LiAgCl2(11-20) surface [R-3m], 3.7 Å thin film / GGA-PBEsol / E_vac − E_VBM: 7.1 eV
Li2Mg4CoAu(11-20) surface [R-3m], 9.0 Å thin film / WC (remark: doubtful: it includes the strain energy of another functional's geometry) / surface energy γ: 1.1 J m-2
Mg2ZnO3(001) surface [Immm], 13.5 Å thin film / GGA-PBEsol / surface energy γ: 2.2 J m-2
Ga3As2P(100) surface [I-4m2], 10.0 Å thin film / LDA / E_vac − E_VBM: 5.2 eV
NbWSe4 [P-6m2], Cl-for-Se substitution (Cl_Se) (next to 3 W), dopant: Cl, 25% / LDA / electronic density of states near the Fermi level (within about 0.4 eV): 0.679 states/eV per atom
CuO(101) surface [P42/mmc], 10.1 Å thin film / GGA-PBE / electronic density of states near the Fermi level (within about 0.2 eV): 0.558 states/eV per atom
YInAl2N4(11-20) surface [R3m], 4.7 Å thin film / GGA-PBEsol / surface energy γ: 1.3 J m-2
MoSSe [P63mc], freestanding sheet, 2 layers thick / HSE06@PBE / theoretical E_g: 1.4 eV [lab value: MoSSe (P3m1): optical gap = 1.78 eV (film, 1 layer, 0 K, photoluminescence of the neutral exciton)]
orthorhombic Mo2NiB2 / SevenNet-l3i5 (machine-learned potential) / cell volume per atom: 10 Å³ per atom [lab value: volume = 10.23 Å³/atom (diffraction)]
GeSiN2O [Cm] / HSE06 / theoretical E_g: 5.0 eV
Sb2Te3 [R-3m], neutral Te-on-Sb antisite, 35-atom cell / PBE+D3(BJ) / average outward relaxation of the first-neighbor shell around the defect: 0.029 Å / largest displacement magnitude among host-lattice atoms: 0.057 Å
In2PSb(11-20) surface [P3m1], 17.8 Å thin film / HSE06+D3(BJ) / theoretical smallest valence-to-conduction band gap at the same k-point: 0.656 eV